compound, symmetry, system, functional, remark, average volume per atom [A^3/atom], experiment
Tl2WF6, P-3m1, -, LDA, -, 14.9, -
ScNb3Co8, R3m, -, r2SCAN, -, 12.5, -
Cs2CdSnTeSe3, Cm, -, r2SCAN, -, 35.9, -
ordered In0.875Ga0.125Se0.5S0.5, P3m1, under 2 GPa pressure, CHGNet 0.3.0+D3(BJ) (machine-learned potential), -, 24.8, -
AlVNb2O8, Cm, non-spin-polarized, r2SCAN, -, 12.1, -
IrTi7, Fm-3m, -, PBEsol, -, 16.0, -
C4H10O, P1, -, rVV10, doubtful, 7.4, "volume 7.99 Å³/atom (110 K, diffraction)"
ordered MoTe1.25S0.75, Cm, -, r2SCAN+rVV10, -, 22.9, -
Rh6Pt, C2/m, +1.6% uniaxial strain parallel to [010], r2SCAN, -, 14.0, -
VB3, R-3m, -, r2SCAN, -, 7.8, -
SiSe2, P2_1/c, -, PBEsol, -, 25.5, SiSe2 (Ibam): volume 28.28 Å³/atom (diffraction)
C4H5N3O2, P1, at 8 GPa, rVV10, -, 7.4, "C4H5N3O2 (P1) at ambient pressure: volume 9.69 Å³/atom (105 K, diffraction)"
Fe6In2SnSb, P-6m2, non-spin-polarized, PBEsol, -, 15.0, -
GdLi2Au3, P4/mmm, -, SevenNet-l3i5 (machine-learned potential), -, 18.9, -
TlCrF6, R-3, -, PBEsol, -, 13.4, -
SnSSe, P2, -, LDA, -, 26.2, -
Ca3La6BC2Ga3, C2/m, -, MACE-MPA-0 (machine-learned potential), -, 26.6, -
Ga3AlP2As2, Fmm2, -, MS2, -, 21.8, -
LiMgIr4Sn4, Pmm2, +1.5% biaxial strain in the (001) plane, r2SCAN, -, 18.7, -
ScZr2Rh4Zn, R-3m, -, PBEsol, -, 16.0, -
GaB5P6, P3m1, +3% biaxial strain in the (10-10) plane, r2SCAN, -, 13.5, -
HgZn6S7, R3m, -, PET-OMat-S+D3(BJ) (machine-learned potential), -, 20.3, -
Cd2SnSe3S, Cc, -, PET-OMAD-S (machine-learned potential), -, 27.5, -
Li2RhGa, F-43m, -, HSE06, -, 13.1, volume 13.72 Å³/atom (diffraction)